DFT results

| compound | space group | case | theory | remark | E_vac − E_VBM [eV] | expt. |
|---|---|---|---|---|---|---|
| (001)-oriented rock salt barium sulfide surface | Fm3̄m | d_slab = 9.6 Å | PBE+D3(BJ) | - | 4.18 | BaS (cubic, Fm-3m): ionisation energy = 4.9 eV (298 K, photoelectric threshold) |
| Y2O3 | Pccn | (010) surface, 12.1 Å film | DFT (PBE) | - | 4.14 | - |
| rutile SnO2 | P42/mnm | (100) surface, 11.9 Å film | RPBE | - | 7.67 | SnO2 (P42/mnm): ionisation energy = 8.6 eV |
| (001)-oriented tetragonal ordered Sn₀.₅Ge₀.₅O₂ surface | P4̄2₁m | d_slab = 18.3 Å | PBE0@PBE | - | 7.61 | - |
| zinc-blende CdTe | F-43m | (110) surface, 9.1 Å film | revPBE+D3 | - | 5.13 | ionisation energy = 5.78 eV ((110) face) |
| InGaSSe | R3m | sheet, 1 layer | rSCAN | doubtful | 6.68 | - |
| (100)-oriented orthorhombic GeHfO₄ surface | Cmmm | d_slab = 9.8 Å | WC | - | 7.75 | - |
| (112̄0)-oriented rhombohedral BaSrPI surface | R3m | d_slab = 6.9 Å | HSE06@PBE | - | 3.46 | - |